Task: estimate the DFT (r2SCAN) result for substitutional Pt (Pt(Ge)) in hexagonal-diamond Ge in #194 (1/36 substitution).
Answer: lattice parameter along the a axis 4.000 Å, unit-cell edge length c 6.591 Å, average nearest-neighbor distance at the 4-coordinate dopant site 2.401 Å and relative variation of the volume per atom 0.120 %

Task: estimate the rMGGAC result for Bi at the Hg position (Bi(Hg)) in HgO in #154 (1/12 substitution).
Answer: calculated largest gap near EF 1.073 eV and calculated electronic gap between occupied and empty levels 0.000 eV
When undoped HgO (Pnma) is measured, the band gap is 1.9 eV (powder).

Q: What does rVV10 give for an atomically thin sheet of HfZrS₃Se in #12 (number of layers: 2)?
A: The E_vac − E_VBM is 6.15 eV.

Task: estimate the DFT (PBEsol) result for the (100) surface of Ba₂O in #129 (7.6 Å thick film).
Answer: near-Fermi-level density of states (DOS, window half-width ≈ 0.2 eV) 1.079 states/eV per atom

Task: estimate the hybrid DFT (HSE06) result for a neutral Sr-on-Li antisite in Li2SrSnSe4 in I-42m (32-atom cell).
Answer: calculated largest gap near EF 2.421 eV and calculated electronic gap between occupied and empty levels 0.000 eV

Q: What does DFT (r2SCAN) give for the (010) surface of Y₄N₂S₂Se in #12 (3.8 Å thick film)?
A: The conduction band minimum below the vacuum level is 3.01 eV.

Task: estimate the PBEsol+DMFT result for CrPd₁₄Te in #123.
Answer: largest long-lived d-shell local moment in the paramagnetic state 4.406 μ_B and maximum short-time (τ = 0) d-shell moment 4.481 μ_B

Q: What does hybrid DFT (HSE06) give for the (100) surface of Mg₂CdZnSe₄ in #121 (14.8 Å thick film)?
A: The mean nearest-neighbour distance is 2.462 Å, the geometric slab thickness excluding atomic radii is 15.47 Å and the shortest interatomic contact is 2.296 Å.